compound  space group  case  method  result  experiment
CdFr2H4  I4/mmm  +1.8% shear deformation between [001] and [110]  DFT-PBEsol  energy relative to the unstrained structure 0.130 meV atom⁻¹; shear stress 0.114 GPa  -
AlGaInN3  Cm  (010) biaxial strain, ε = +1.6%  DFT-r2SCAN  unit-cell edge length a 11.02 angstrom; unit-cell parameter b 3.220 angstrom; c-axis length 4.703 angstrom; ρ 5.577 g/cc; mean nearest-neighbour (NN) spacing 1.959 angstrom; shortest Al–X distance (X in the first shell) 1.900 angstrom  -
Y2Se2S  P-1  -  DFT-PBEsol  formation energy per atom -1.98 eV/atom  -
In2AlRhMg2  C2/m  -  PET-MAD-S 1.6 (machine-learned potential)  Θ_D (elastic) 329.8 K  -
Sn3SSe2  C2/m  -  DFT-r2SCAN  formation energy per atom -0.40 eV/atom  -
Ag4PtPd3  C222  -  HISS  cell volume per atom 16.2 Å³/atom  -
zinc-blende InP  F-43m  -  LDA+SOC  cell volume per atom 24.7 Å³/atom  volume = 25.27 Å³/atom (diffraction)
HfAgCu  P4/nmm  -  DFT-HSE06  DOS within ~0.2 eV of E_F 0.302 states/eV per atom; elastic tensor component C11 130.8 GPa; elastic tensor component C12 148.1 GPa; elastic tensor component C13 101.1 GPa; elastic tensor component C33 191.1 GPa; elastic tensor component C44 50.32 GPa  -
Sc2SbBi  P63/mmc  +1.5% biaxial strain in the (0001) plane, other dimensions held  DFT-HSE06  DOS within ~0.2 eV of E_F 0.139 states/eV per atom; energy relative to the unstrained structure 5.450 meV atom⁻¹; average in-plane stress (tensile positive) 2.122 GPa  -
NiCoSi2  Pmc2_1  -  MACE-MPA-0 (machine-learned potential)  formation energy per atom -0.53 eV/atom  -
MgLi2GeTe4  I-4  -  DFT-HSE06  calculated minimum direct band gap 2.164 eV; orientationally averaged effective hole mass (harmonic average) 0.431 m₀  -
half-Heusler RuZrTe  -  -  SCAN  m_e* 0.28 m₀  -
AlScN2  Cmmm  -  evGW0@r2SCAN  calculated minimum direct band gap 2.364 eV  -
Mg2Ge4Te3Se3  Cm  -  DFT-PBEsol  largest normal-mode wavenumber at the simulation cell's Brillouin-zone center 251.2 cm-1  -
Rh2TiGe2  I4/mmm  -  DFT-HSE06  bulk elastic modulus 176 GPa  -
Na2K2OSe  P4mm  -  LAK  cell volume per atom 22.4 Å³/atom  -